Simulation summary

When Sc3InN4 (scandium indium nitride) (I4/mmm) (at 1.5 GPa) is calculated with evGW@r²SCAN, the theoretical electronic band gap is 1.9 eV.

We ran r²SCAN on LaIrAs (lanthanum iridium arsenide) (I4_1md) (+2% biaxial strain in the (100) plane) and found that its theoretical electronic band gap is 0.0 eV. Experiment gives unstrained LaIrAs (I41md) a band gap of 0 eV (a metal, no gap).

When MgBeGe2P4 (I-4) is calculated with HSE, the theoretical electronic band gap is 1.9 eV.

When CdAl4As4S (R3m) (+1% biaxial strain in the (10-10) plane, other dimensions held) is calculated with r²SCAN0, the theoretical electronic band gap is 3.1 eV.

When Be2Hg2STe3 (Pmm2) is calculated with evGW0@r²SCAN, the theoretical electronic band gap is 1.1 eV.

When B3N2As (I-4m2) (-3.6% uniaxial strain along [001]) is calculated with GGA-PBEsol, the theoretical electronic band gap is 0.7 eV.

When BaFeO3 (barium iron oxide) (Pm-3m) (-1.5% biaxial strain in the (001) plane) is calculated with HSE, the theoretical electronic band gap is 0.0 eV.

When LuWO4 (P2/c) (at 10 GPa) is calculated with HSE (remark: doubtful: the run may have ended in a false, metastable or unconverged electronic or spin state), the theoretical electronic band gap is 0.0 eV.

When BeZn3O4 (beryllium zinc oxide) (I-42m) (at 2.5 GPa) is calculated with DD-PBE0, the theoretical electronic band gap is 4.2 eV.

We ran rVV10 on intermetallic MgLaPt (P4/nmm) and found that its theoretical electronic band gap is 0.0 eV.

When TiMoNbIr (F-43m) (on the lattice of TiTaNbIr) is calculated with TASK, the theoretical electronic band gap is 0.0 eV.

We ran HSEsol on Pt3TeSSe4 (P3m1) (+1% biaxial strain in the (0001) plane) and found that its theoretical electronic band gap is 0.0 eV.

We ran HSE on CsKPdI4 (cesium potassium palladium iodide) (Pmmm) and found that its theoretical electronic band gap is 1.9 eV.

When BiRhCl6 (bismuth rhodium chloride) (C2) (on the lattice of BiRhBr6) is calculated with r²SCAN+D3(BJ), the theoretical electronic band gap is 1.7 eV.

We ran GGA-PBEsol on SrPdAuSi2 (I-4m2) (+1.2% uniaxial strain along [110]) and found that its theoretical electronic band gap is 0.0 eV.

We ran GGA-PBEsol on intermetallic TiTaCu (P4/nmm) and found that its theoretical electronic band gap is 0.0 eV.

We ran HSE on 3R beta-CuCNS (+1% uniaxial strain along [11-20]) and found that its theoretical electronic band gap is 3.4 eV. Experimentally, unstrained CuCNS (beta, hexagonal (rhombohedral), R3m) has a band gap of 3.6 eV (powder, UV-visible absorption).

We ran B3PW91 on M'-LuTaO4 (P2/c) and found that its theoretical electronic band gap is 6.0 eV.

We ran HSE06+D3(BJ) on PtNiSe4 (platinum nickel selenide) (P2/m) and found that its theoretical electronic band gap is 0.0 eV.

When Sc2SiGeS6 (R3) (on the lattice of Sc2SiGeSe6) is calculated with LDA, the theoretical electronic band gap is 1.3 eV.

When In2AlGaTe6 (indium aluminum gallium telluride) (P1) is calculated with HSE, the theoretical electronic band gap is 1.4 eV.

We ran HSE on CdZn4Se2Te3 (R3m) (on the lattice of CdZn4S2Te3) and found that its theoretical electronic band gap is 1.7 eV.

We ran HSEsol on pyrite-type GeN2 and found that its theoretical electronic band gap is 3.6 eV.

When VWS3Se (P3m1) is calculated with PBEsol+DMFT, the theoretical electronic band gap is 0.0 eV.